Within BLYP, a (101)-oriented surface of PtSi4 (platinum silicide) [P4/nbm, no. 125] (thickness t = 7.3 Å) is found to have a density of electronic states g(E) within roughly 0.2 eV on either side of the Fermi level of 0.304 states/eV per atom. Within PBE+D3(BJ), an isolated sheet of ordered SnS1.5Se0.5 [C2/m, no. 12] (2L) is found to have an ionisation energy of 6.12 eV. Within PBE+D3(BJ), SbI3Cl3F5 [P1, no. 1] is found to have a density of 3.607 g cm⁻³, a ⟨d_NN⟩ of 2.139 Å, a lattice parameter a of 6.260 Å, a b-axis lattice constant of 6.337 Å, a c-axis lattice parameter of 8.210 Å and a mean nearest-neighbour (NN) separation for chlorine of 2.353 Å. Oxygen on the fluorine site in rutile-type magnesium fluoride ((001)-oriented, in-plane biaxial strain of +1.5%, 1 of 16 sites doped) was studied in DFT (PBE), where its cell spin magnetic moment equals 1 μB and its largest local magnetic moment (spin contribution) equals 0.722 μB. Within DFT (PBE), BaPbZr2O6 [Pmm2] is found to have a lattice parameter a of 4.212 Å, a b-axis lattice constant of 8.418 Å and a c-axis lattice parameter of 4.255 Å. Within DFT (r2SCAN), CuInW2O8 (copper indium tungsten oxide) [C2/c, no. 15] is found to have an E_f of -2.01 eV/atom. Within DFT (PBEsol), the (010) surface of AuAl [P21/m] (5.2 Å film) is found to have a calculated band gap of 0.00 eV. When bulk AuAl (monoclinic B31, P21/m) is measured, the band gap is 0 eV (metallic, no gap). Within PET-MAD-S 1.6 (machine-learned potential), Ti3CN2 [Cmmm, no. 65] is found to have a compression modulus of 252 GPa. Within PET-MAD-S 1.6 (machine-learned potential), titanium mononitride (TiN) [Immm, no. 71] is found to have a mean atomic volume of 9.5 Å³/atom. Experimentally, TiN (Fm-3m) has a volume of 9.49 Å³/atom (diffraction). A sheet of BiSbSeTe2 [P21/m] (2 layers) was studied in r2SCAN+rVV10, where its calculated band gap equals 0.69 eV. ordered CsCl0.2Br0.8 [I4/m, no. 87] was studied in DFT (PBEsol), where its mean atomic volume equals 45.5 Å³/atom. Within DFT (PBE), the (110) surface of zinc-blende SiGe [F-43m] (7.9 Å film, hydrogen-capped) is found to have an ionisation energy of 4.54 eV. Within PBE0@PBE, an isolated sheet of rhombohedral boron nitride (5L) (remark: doubtful) is found to have an electron affinity of 0.53 eV. As measured, BN (cubic, F-43m) has an electron affinity of -0.3 eV. Selenium on the phosphorus site in ordered AlP0.25As0.75 [R3m, no. 160] (substituted fraction x = 1/4) was studied in DFT (PBEsol) (remark: doubtful), where its cell spin magnetic moment equals 0.259 μB and its largest local magnetic moment (spin contribution) equals 0.009 μB. An isolated sheet of gray arsenic (2L) was studied in r2SCAN+D3(BJ), where its electron affinity equals 4.05 eV. Within DFT (PBEsol), La2InScO6 (lanthanum indium scandium oxide) [R3, no. 146] is found to have a CBM effective mass of 0.67 m_0. An isolated sheet of molybdenum diselenide (MoSe2) [P21/m, no. 11] (3L) was studied in r2SCAN+D3(BJ), where its ⟨d_NN⟩ equals 2.535 Å, its thickness between the outermost atoms equals 16.64 Å and its avg. interlayer spacing equals 6.462 Å. A (110)-oriented surface of Nb2RhGa intermetallic [Pmmm, no. 47] (thickness t = 4.6 Å) was studied in DFT (PBEsol), where its ⟨d_NN⟩ equals 2.653 Å, its distance between the top and bottom atomic planes of the slab equals 3.096 Å and its shortest interatomic distance equals 2.633 Å. Cd substituting for Al (next to 6 Al and 6 Nb) in NbMoAlC [P-6m2] (25% Cd) was studied in AM05, where its density of electronic states g(E) within roughly 0.4 eV on either side of the Fermi level equals 0.537 states/eV per atom. A (10-11)-oriented surface of hexagonal diamond (carbon) (d_slab = 6.8 Å, hydrogen termination) was studied in DFT (PBE), where its surface energy referenced to the bulk and molecular H2 equals -0.952 J/m^2. Within WC, a (010)-oriented surface of SnSi5 (tin silicide) [Imm2, no. 44] (d_slab = 11.9 Å, hydrogen termination) is found to have an ionisation energy of 4.20 eV. A (100)-oriented surface of stishovite (silicon dioxide) (thickness t = 6.3 Å) was studied in PBEsol+D3(BJ), where its electron affinity equals 4.05 eV. In the lab, SiO2 (amorphous) shows an electron affinity of 0.9 eV (298 K). GaScAl2O6 (gallium scandium aluminum oxide) [R3, no. 146] was studied in RPBE (remark: doubtful: it includes the strain energy of another functional's geometry), where its energy of mixing ΔE_mix (reference states: GaAl3O6 and GaSc3O6, both in space group R3) equals 32.02 meV per atom. Selenium on the sulfur site in zirconium silicon sulfide (ZrSiS) [P4/nmm, no. 129] (substituted fraction x = 1/8) was studied in DFT (r2SCAN), where its ΔE_sub equals 0.58 eV. A (100)-oriented surface of disodium tellurite (Na2TeO3) [Pma2, no. 28] (thickness t = 15.9 Å) was studied in DFT (r2SCAN), where its electron affinity equals 1.30 eV. Within DFT (PBE), MgZn2S2Se [I-4m2, no. 119] is found to have a mean atomic volume of 22.2 Å³/atom. the ZrTiGe2Si2(110) surface [F222, no. 22] (thickness t = 11.0 Å) was studied in DFT (PBE), where its electron work function equals 3.90 eV. Within PBE+D3(BJ), germanium on the gallium site (site 1 of 4) in ordered GaSe0.75S0.25 [P3m1, no. 156] (substituted fraction x = 1/16) (remark: doubtful) is found to have a ΔE_sub of 1.61 eV. ZnCd3Te2Se2 [Fmm2] was studied in Stillinger-Weber (force field), where its mean atomic volume equals 29.3 Å³/atom. Within PBE+D3(BJ), phosphorus on the sulfur site (next to 3 Ti) in TiMoS4 (titanium molybdenum sulfide) [P-6m2, no. 187] (substituted fraction x = 1/16) is found to have a density of electronic states g(E) within roughly 0.4 eV on either side of the Fermi level of 0.257 states/eV per atom. A neutral Se vacancy (site 1 of 4) in Bi7AsSe4 [P3m1] (36-atom cell) was studied in DFT (PBEsol) (remark: doubtful), where its density of electronic states g(E) within roughly 0.4 eV on either side of the Fermi level equals 0.342 states/eV per atom. A neutral tantalum-on-molybdenum antisite in NbMo2TaS8 (niobium molybdenum tantalum sulfide) [P-6m2, no. 187] (36-atom host supercell) was studied in DFT-LDA (remark: doubtful), where its density of electronic states g(E) within roughly 0.4 eV on either side of the Fermi level equals 0.429 states/eV per atom.